HfMn3 [No. 107] | DFT-r2SCAN | density 8.87 g/cm³ | energy above competing phases 211 meV/atom | cohesive energy 3.95 eV/atom | states at Fermi level 0.50 per eV per atom
Mn3Sn [Fm-3m], (331) surface | DFT-r2SCAN | work function 4.10 eV
ordered LaTe0.75S0.25 [No. 166] | r2SCAN+rVV10 | spin polarisation of the current, negative for the minority spin 0.00 % | root-mean-square Fermi velocity 4.10 10⁵ m/s | lowest plasma frequency of any direction 2.41 eV | resistivity times mean free path 27.5 10⁻¹⁶ Ω m² | resistivity times mean free path, along the best axis 25.1 10⁻¹⁶ Ω m² | resistivity times mean free path, along the worst axis 34.1 10⁻¹⁶ Ω m²
Ca2Co2GeN [No. 71], double counting: fixed, kelvin: 600, wavelength: 248 | r2SCAN+DMFT at 600 K with no U on the anions and a fixed double counting, paramagnetic, from the conductivity under 0.5 eV | plasma energy of the conductivity under 0.5 eV by DMFT 3.46 eV
AgSbCl4 [No. 13] | DFT-HSE06 | theoretical band gap 3.79 eV
V2Ru2Ge [I4/mmm] | DFT-r2SCAN | density 9.39 g/cm³ | energy above competing phases 66 meV/atom | cohesive energy 5.52 eV/atom | states at Fermi level 0.53 per eV per atom
iron dititanate [No. 63] | r2SCAN+U with independent particles and r2SCAN+U's gap, where absorption reaches 1 per μm (remark: by direct transitions alone, 0.10 eV above the indirect gap) | photon energy at which absorption reaches 1 per μm 1.56 eV
In3Ga5O12 [Ia-3d] | DFT-r2SCAN | shear modulus 74 GPa | Young's modulus 194 GPa
NaGdTiO4 [No. 57] | HSE06, on the structure from r2SCAN+U, of the electrons alone, at long wavelengths | birefringence 0.086 | refractive index 1.968
SrCl2·6H2O [P321] | r2SCAN+rVV10 | volume 10.3 Å³/atom; vs experimental value: volume 10.78 Å³/atom (diffraction)
platinum disulfide [No. 166] | PBEsol, with HSE06's band energies | weighted electron mobility, the mobility times the density-of-states mass to the power 3/2 430 cm²/(V s) | electron mobility along c, where the crystal is tetragonal, trigonal or hexagonal 130 cm²/(V s)
KTbO2 [No. 166] | DFT-HSE06 (remark: without LO-TO splitting) | top optical phonon 481 cm-1